formula & symmetry & system & theory & remark & highest-frequency Γ mode without LO–TO splitting [1/cm] & measured \\
\hline
NiHg$_4$ & Im$\bar{3}$m & under 3 GPa pressure & PET-OMat-S (machine-learned potential) & without LO-TO splitting & 216 & - \\
CoGe$_3$Ni$_2$Si$_3$ & I$\bar{4}$m2 & - & PET-OMat-S (machine-learned potential) & without LO-TO splitting & 319 & - \\
Fe$_3$Pd$_2$ & I4/mmm & - & PET-OMat-S (machine-learned potential) & without LO-TO splitting & 256 & - \\
half-Heusler TiCoAs & F-43m & +3% shear strain between [001] and [110] & PET-OMAD-S (machine-learned potential) & without LO-TO splitting & 287 & - \\
zinc-blende cadmium sulfide & - & - & GGA-PBEsol & without LO-TO splitting & 232 & CdS (F-43m): highest zone-centre phonon = 246 cm⁻¹ (film, 4.1 nm, 100 K, in situ resonant Raman) \\
Pb$_3$Sn$_3$STe$_5$ & Pmmm & - & GGA-PBE & without LO-TO splitting & 143 & - \\
Ga$_3$Al$_3$P$_4$As$_2$ & Pmm2 & - & PET-OMat-S (machine-learned potential) & without LO-TO splitting & 444 & - \\
ordered Si$_{0.5}$Ge$_{0.5}$ & Pmm2 & +1.5% equibiaxial strain in (001) & PET-MAD-S 1.6 (machine-learned potential) & without LO-TO splitting & 464 & Si0.5Ge0.5 (diamond-type random alloy, Fd-3m): highest zone-centre phonon = 490 cm⁻¹ (film, 300 K, Raman scattering) \\
LaAlH$_6$ & R$\bar{3}$m & +1% equibiaxial strain in (0001) & GGA-PBEsol & without LO-TO splitting & 1599 & - \\
NiAs-type platinum monobismuthide & - & - & GGA-PBEsol & without LO-TO splitting & 172 & - \\
rhombohedral perovskite lanthanum gallate & - & - & GGA-PBE & without LO-TO splitting & 672 & - \\
AlN (aluminum nitride) & P6$_3$/mmc & uniaxial strain ∥ [11$\bar{2}$0]: +1.5% & MEAM (force field) & without LO-TO splitting & 710 & AlN (F-43m): highest zone-centre phonon = 646 cm⁻¹ (film, infrared spectroscopic ellipsometry) \\
B$_2$AlAsSb$_2$ & P3m1 & - & r²SCAN & without LO-TO splitting & 608 & - \\
SnZnO2 & Cm & - & SevenNet-0+D3(BJ) (machine-learned potential) & without LO-TO splitting & 536 & - \\
ordered Sc$_{0.75}$Al$_{0.25}$N & Cmmm & -0.8% equibiaxial strain in (001) & PET-OMAD-S (machine-learned potential) & without LO-TO splitting & 715 & - \\
rhombohedral GeSe & R3m & - & PET-OMat-S (machine-learned potential) & without LO-TO splitting & 168 & GeSe (gamma, hexagonal layered, P63mc): highest zone-centre phonon = 269 cm⁻¹ (Raman spectroscopy) \\
hcp copper & - & - & GGA-PBE & without LO-TO splitting & 240 & - \\
Ag$_3$BiSe$_3$ & R3c & - & PET-OMat-S+D3(BJ) (machine-learned potential) & without LO-TO splitting & 204 & - \\
ordered In$_{0.5}$Ga$_{0.5}$Sb & C222 & - & PET-OMat-S (machine-learned potential) & without LO-TO splitting & 149 & - \\
ordered W$_{0.5}$Mo$_{0.5}$S$_2$ & P$\bar{6}$m2 & - & PET-OMAD-S+D3(BJ) (machine-learned potential) & without LO-TO splitting & 468 & - \\
β-Ti$_3$Au & - & -0.8% equibiaxial strain in (001) & EAM (force field) & without LO-TO splitting & 385 & - \\
In$_2$GaAlO$_6$ & Cm & - & GGA-PBE & without LO-TO splitting & 691 & - \\
Re$_2$Al & I4/mmm & - & GGA-PBE & without LO-TO splitting & 340 & - \\
Fe$_2$Pt$_3$Ni$_3$ & P4mm & - & PET-OMat-S (machine-learned potential) & without LO-TO splitting & 250 & - \\